DFT results

crystal & symmetry & system & method & calculated bandgap [eV] & measured \\
\hline
magnesium metastannate & P2_1/m & under biaxial strain of +1.5% in the (001) plane & HSE06+D3(BJ) & 3.42 & MgSnO3 (phase not stated): optical gap 3.38 eV (film, direct allowed, spray-deposited from 1:1 Mg:Sn solution, annealed at 500 C, Tauc plot) \\
CsScTe2 & P63/mmc & - & r²SCAN & 1.20 & - \\
magnesium difluoride & Pa-3 & pressurized to 8 GPa & r²SCAN & 8.55 & MgF2 (P42/mnm) at ambient pressure: band gap 12.4 eV (reflectance) \\
BC8 elemental silicon & - & under biaxial strain of -1% in the (001) plane & GGA-PBEsol & 0.00 & unstrained Si (BC8, Ia-3): band gap 0.03 eV (direct) \\